Calculated properties

GGA-PBEsol predicts that the HfZr$_2$NbN$_4$ (11$\bar{2}$0) surface (P$\bar{6}$m2) (thickness t = 7.7 Å) has a mean NN distance of 2.135 Å, a geometric slab thickness excluding atomic radii of 6.174 Å and a shortest interatomic contact of 2.012 Å.
PET-OMat-S+D3(BJ) (machine-learned potential) gives the Mg$_4$Se$_3$Te (010) surface (Cm) (thickness t = 10.8 Å) a surface energy per unit area of 0.53 J m-2.
rev-vdW-DF2 gives a freestanding sheet of TiAsI (P3m1) (number of layers: 1) a ΔH$_f$ of -0.62 eV/atom.
GGA-PBEsol gives the (110) surface of L10 NiFe (P4/mmm) (5.3 Å film) a magnetic moment of 1.74 μB/atom.
r²SCAN gives NaLiTaNbO$_6$ (R3) a ΔH$_f$ of -2.81 eV/atom.
GGA-PBEsol gives Ag$_5$HgSn$_2$ (Pm) a DOS near E$_F$ (about ±0.4 eV) of 0.260 states/eV per atom.
RPBE gives the (001) surface of diamond-cubic Ge (Fd-3m) (10.0 Å film, hydrogen-capped) a surface energy referenced to the bulk and molecular H$_2$ of 0.637 J m-2.
GGA-PBE gives Si substituting for Al in Nb4AlC3 (P63/mmc) (16.7% Si) an a-axis lattice constant of 3.150 Å, a lattice constant c of 24.10 Å, a doped-site bond distance d$_{avg}$, averaged over the 12 nearest neighbours of 2.989 Å and a lattice volume change on a per-atom basis of -0.512 %.
r²SCAN predicts that O substituting for N (next to 1 In, 3 Sc and 2 Y) in YSc2InN4 (P2/m) (12.5% O) has an a-axis lattice constant of 5.681 Å, a unit-cell edge length b of 3.277 Å, a lattice constant c of 5.743 Å, a doped-site bond distance d$_{avg}$, averaged over the 6 nearest neighbours of 2.362 Å and a lattice volume change on a per-atom basis of -0.427 %.
MACE-MPA-0 (machine-learned potential) gives Cs$_3$BiSbBr$_9$ (P3m1) a volume of 41.5 Å³ per atom.
MS2 predicts that a neutral Be monovacancy (V$_{Be}$) in BeMg$_2$S$_2$Se (P3m1) (simulation box of 24 atoms) has a total magnetization of the cell of 2 μB and a maximum spin magnetic moment on a single atom of 0.341 μB.
GGA-PBE predicts that a neutral N vacancy (next to 6 Ti) in HfTi2N3 (P-3m1) (24-atom cell) has an average nearest-neighbor outward relaxation at the defect site of 0.077 Å and a maximum displacement of a host atom from its unrelaxed position of 0.077 Å.
GGA-PBE gives the (10-10) surface of La3ScIn2 (P-3m1) (19.2 Å film) a mean NN distance of 3.257 Å, a geometric slab thickness excluding atomic radii of 17.65 Å and a shortest interatomic contact of 3.147 Å.
r²SCAN predicts that Si8C7Ge (Pm) has a DOS near E$_F$ (about ±0.4 eV) of 0.070 states/eV per atom.
In experiments on bulk ZnSnO3 (R-3), the band gap is 3.7 eV (powder, optical absorption). PBE+D3 predicts that the (100) surface of ZnSnO3 (C2/m) (19.0 Å film) has a calculated band gap E$_g$ of 0.41 eV.
GGA-PBEsol predicts that a neutral N-on-As antisite defect (N$_{As}$) (site 1 of 3) in B$_2$NAs (Pm) (24 atoms per supercell, pure elements as reference) has a formation enthalpy of -2.42 eV.
LDA predicts that Hf substituting for Y in AlB2-type YB2 (P6/mmm) (1 in 8) (remark: doubtful: it includes the strain energy of another functional's geometry) has a substitutional energy of -1.09 eV.
In experiments on GeO2 (P3221), the band gap is 6.6 eV (hexagonal, quartz type). optB88-vdW predicts that α-quartz GeO$_2$ (P3$_2$21) has a calculated minimum direct energy gap of 3.252 eV.
HSE predicts that a Cu dopant on a Mg site (Cu$_{Mg}$) in H$_4$MgZnO$_4$ (C2/m) (1 out of 4) has a calculated energy gap between occupied and unoccupied states of 4.170 eV, a total magnetization of the cell of 1 μB and a maximum spin magnetic moment on a single atom of 0.775 μB.
r²SCAN predicts that a freestanding sheet of InGaSe$_2$ (P3m1) (number of layers: 1) (remark: doubtful) has an ionization energy of 6.13 eV.
LDA predicts that a Ge dopant on a Sb site (Ge$_{Sb}$) (next to 3 Al and 1 In) in InAlPSb (Pm) (dopant: Ge, 25%) has an a-axis lattice constant of 7.352 Å, a unit-cell edge length b of 4.107 Å, a lattice constant c of 7.317 Å, a doped-site bond distance d$_{avg}$, averaged over the 4 nearest neighbours of 2.512 Å and a lattice volume change on a per-atom basis of -3.079 %.
LDA gives a freestanding sheet of Bi$_3$SbTe$_6$ a ΔH$_f$ of -0.12 eV/atom.
GGA-PBE predicts that F substituting for O (next to 3 Mg and 1 Zn) in MgZnO2 (R3m) (under +3% of biaxial strain in the (0001) plane ({111} on the underlying cubic axes), 12.5% F) has an a-axis lattice constant of 3.369 Å, a lattice constant c of 15.91 Å, a doped-site bond distance d$_{avg}$, averaged over the 4 nearest neighbours of 2.173 Å and a lattice volume change on a per-atom basis of 2.092 %.
WC predicts that a N dopant on an O site (N$_{O}$) (site 1 of 2) in Na$_2$TaNbO$_6$ (R3) (1 out of 18) (remark: doubtful: it includes the strain energy of another functional's geometry) has a substitutional energy of 4.76 eV.
r²SCAN gives the SrAl$_2$Si$_2$ (11$\bar{2}$0) surface (P$\bar{3}$m1) (thickness t = 10.4 Å) an ionization energy of 3.69 eV.
LDA predicts that the (010) surface of In3GaSb4 (Cm) (6.9 Å film) has a calculated band gap E$_g$ of 0.23 eV.
SevenNet-l3i5 (machine-learned potential) predicts that a neutral P-on-Sn antisite defect (P$_{Sn}$) in ZnSnAsP (Cc) (32 atoms per supercell, pure elements as reference) has a formation enthalpy of 0.86 eV.
PET-OMAD-S+D3(BJ) (machine-learned potential) gives Sb substituting for Se (next to 1 Cd, 2 Hg and 1 Zn) in Cd2ZnHgSSe3 (Pm) (1 in 12) a substitutional energy of 1.63 eV.
GGA-PBE predicts that N substituting for O (site 1 of 6) in MgZn5O6 (P3m1) (1 in 24) (remark: doubtful) has a maximum spin magnetic moment on a single atom of 0.436 μB.
PBE+D3(BJ) gives a freestanding sheet of NiBr$_2$ (R$\bar{3}$m) (3-layer) an ionization energy of 5.91 eV.
LDA gives a neutral Ge antisite on the Te site in Ge3SSeTe (Cm) (vs. pure elements, 24 atoms/cell) (remark: doubtful: it includes the strain energy of another functional's geometry) a formation enthalpy of 1.48 eV.
Measurements on bulk Ga0.5In0.5P (CuPt-ordered, R3m) find a band gap of 1.85 eV (298 K, ordered alloy, smallest gap observed). PBE+D3(BJ) gives the CuPt-ordered InGaP$_2$ (11$\bar{2}$0) surface (R3m) (thickness t = 6.0 Å) a calculated band gap E$_g$ of 0.54 eV.